Calculations on In2GaN3 (space group Cm) with DFT (PBEsol) yield a volume of 14.0 Å³/atom. Calculations on the silver copper iron oxide AgCuFeO2 (space group Pnma, #62) with PBE+U yield a volume of 13.4 Å³/atom. Calculations on the indium gallium aluminum antimonide In3Ga3AlSb7 (space group R3m, #160) ([0001] axis strained uniaxially by -2%) with CHGNet 0.3.0 (machine-learned potential) yield a volume of 32.6 Å³/atom. Calculations on LuNbO4 (space group P-4m2) (at 2.5 GPa) with PET-OMat-S (machine-learned potential) yield a volume of 11.3 Å³/atom. Calculations on the potassium copper arsenide K2CuAs (space group Cmcm, #63) (external pressure of 3 GPa) with optB88-vdW yield a volume of 25.0 Å³/atom. As measured, WSi2 (I4/mmm) has a volume of 13.48 Å³/atom (diffraction). With LAK, we obtain for tetragonal tungsten silicide (space group I4/mmm, #139) a volume of 13.5 Å³/atom. Calculations on KLaHf2O6 (space group Fm-3m) (at 9 GPa) with DFT (r2SCAN) yield a volume of 13.3 Å³/atom. With PET-MAD-S 1.6 (machine-learned potential), we obtain for SnGe5N8 (space group F-43m, #216) ([001] axis strained uniaxially by -1.6%) a volume of 10.4 Å³/atom. With DFT (r2SCAN), we obtain for hexagonal Rb3Bi a volume of 49.5 Å³/atom. Calculations on the hafnium platinum sulfide HfPtS4 (space group P2/m, #10) with rev-vdW-DF2 yield a volume of 20.3 Å³/atom. Calculations on the cesium rubidium chloride CsRbCl2 (space group P-3m1, #164) ((0001)-plane biaxial strain: +2%) with vdW-DF-cx yield a volume of 39.0 Å³/atom. With DFT (PBEsol), we obtain for In2BSb2As (space group Imm2) a volume of 26.0 Å³/atom.